Calculated properties

When CdCl2 (R-3m) is measured, the band gap is 6.4 eV (single crystal, near-normal-incidence reflectance).
Q: What does HSE06 give for cadmium chloride in I41/amd?
A: The calculated minimum direct band gap is 4.78 eV.

Q: What does HSE06 give for Mg3AlP3 in P21/c?
A: The calculated minimum direct band gap is 2.42 eV.

Task: estimate the HSE06 result for Li2RaBaH6 in P63/mmc.
Answer: calculated minimum direct band gap 4.07 eV

Q: What does r2SCAN give for BaGaGeH in P3m1?
A: The calculated minimum direct band gap is 0.57 eV.

Experimentally, BaSe (phase not stated) has a smallest direct gap of 3.66 eV (2 K, at X).
Task: estimate the HSE06 result for barium selenide in Pm-3m.
Answer: calculated minimum direct band gap 2.25 eV

Task: estimate the HSE06 result for CdI2-type magnesium iodide.
Answer: calculated minimum direct band gap 4.74 eV

Q: What does HSE06 give for Na4ZnO3 in C2/m?
A: The calculated minimum direct band gap is 3.10 eV.

Task: estimate the r2SCAN result for Ra2FeNbO6 in Fm-3m.
Answer: calculated minimum direct band gap 1.72 eV

Q: What does HSE06 give for Sr3SnSe4 in I-43m?
A: The calculated minimum direct band gap is 2.86 eV.

Experimentally, CaSiF6 (tetragonal) has a density of 2.662 g/cm³.
Task: estimate the HSE06+D3 result for calcium hexafluorosilicate in R-3.
Answer: calculated minimum direct band gap 10.30 eV, D_calc 2.86 g/cm³ and energy relative to competing phases -67 meV per atom

Task: estimate the r²SCAN+rVV10 result for tetragonal lanthanum oxyfluoride.
Answer: calculated minimum direct band gap 5.09 eV

Q: What does HSE06 give for strontium hydroxide bromide in C2/m?
A: The calculated minimum direct band gap is 5.75 eV.

Task: estimate the HSE06 result for ScB6S4 in R-3.
Answer: calculated minimum direct band gap 1.44 eV

Task: estimate the HSE06 result for RbKLiP in P-3m1.
Answer: calculated minimum direct band gap 1.21 eV

Q: What does HSE06+D3 give for lithium metaplumbate in C2/c?
A: The calculated minimum direct band gap is 2.79 eV, the D_calc is 7.37 g/cm³ and the energy relative to competing phases is -42 meV per atom.

Q: What does HSE06 give for calcite calcium carbonate in R-3c?
A: The calculated minimum direct band gap is 7.32 eV.